Computed values

Ba2SrCu3O6 [C2/m], +1.6% biaxial strain in the (100) plane; r2SCAN; atomic volume 14.7 Å^3/atom
Ag2InSnSb2 [R3m], -1.5% uniaxial strain along [0001]; PET-OMat-S (machine-learned potential); atomic volume 26.4 Å^3/atom
strontium metasilicate [Pm-3m]; MACE-MPA-0+D3(BJ) (machine-learned potential); atomic volume 9.9 Å^3/atom [measured: SrSiO3 (C2/c): volume = 14.87 Å³/atom (293 K, diffraction)]
strontium hafnate [R-3], +1% biaxial strain in the (0001) plane; r2SCAN; atomic volume 15.0 Å^3/atom